* ZnRh<sub>2</sub>Se<sub>4</sub> [C2/m]: PBEsol V/N 18.9 Å^3/atom
* In<sub>4</sub>PSb<sub>3</sub> [R3m], ε_[0001] = -2.25%, uniaxial: PBEsol V/N 31.9 Å^3/atom
* SrPbZn2O2S2 [#156]: vdW-DF3-opt2 V/N 19.2 Å^3/atom
* CsMgP [P4/nmm]: mBEEF V/N 30.1 Å^3/atom
* CaLaAuCd [F-43m]: PET-OMAD-S (machine-learned potential) V/N 26.1 Å^3/atom
* MnFe2Ni8 [C2/m], +1.2% uniaxial strain along [100]: PBEsol V/N 10.8 Å^3/atom
* Co<sub>9</sub>AuSn<sub>2</sub> [P-3m1]: MACE-MPA-0 (machine-learned potential) V/N 13.0 Å^3/atom
* AgCo<sub>4</sub> [I4/m], -1.5% (001) biaxial strain: PET-OMat-S (machine-learned potential) V/N 12.1 Å^3/atom
* CuCo<sub>7</sub> [P-6m2]: r2SCAN V/N 10.8 Å^3/atom
* BeAg2SnS4 [I-42m]: vdW-DF3-opt2 V/N 20.9 Å^3/atom
* In<sub>3</sub>Ga<sub>3</sub>NP<sub>4</sub>As [P1], +1.5% (010) biaxial strain: r2SCAN V/N 21.8 Å^3/atom
* InGaMgSe<sub>4</sub> [R3m]: r2SCAN V/N 25.9 Å^3/atom
* wadsleyite (Mg2SiO4) [Imma]: PBEsol V/N 9.7 Å^3/atom [measured: volume 9.61 Å³/atom (diffraction)]
* HoFe3B2 [#191]: MACE-MPA-0 (machine-learned potential) V/N 11.1 Å^3/atom
* CaMnO3 [Pm-3m]: HSE06 (remark: not the ground state) V/N 10.3 Å^3/atom
* InGaSTe [Ima2], at 6 GPa: r2SCAN V/N 23.5 Å^3/atom
* La<sub>2</sub>ScAg [I4/mmm]: PET-OMat-S (machine-learned potential) V/N 28.9 Å^3/atom
* Rh5Ni3 [I-4m2]: MACE-MPA-0 (machine-learned potential) V/N 13.2 Å^3/atom
* Ag<sub>2</sub>GeS<sub>3</sub> [Cmc2<sub>1</sub>]: PET-OMat-S (machine-learned potential) V/N 22.9 Å^3/atom [measured: volume 22.06 Å³/atom (diffraction)]
* In4GaN5 [I4/m], +0.8% uniaxial strain along [100]: PBEsol V/N 12.0 Å^3/atom
* Ga2AlP3 [Cm], -1% biaxial strain in the (010) plane: r2SCAN V/N 20.0 Å^3/atom
* cubic BaTiO3 [Pm-3m]: PBEsol V/N 12.6 Å^3/atom [measured: volume 13.61 Å³/atom (diffraction)]
* Li<sub>4</sub>TiS<sub>4</sub> [I-42m]: PET-OMAD-S (machine-learned potential) V/N 19.9 Å^3/atom
* In<sub>5</sub>As<sub>3</sub>S<sub>3</sub> [Pmm2], +3.6% (010) biaxial strain: r2SCAN V/N 30.3 Å^3/atom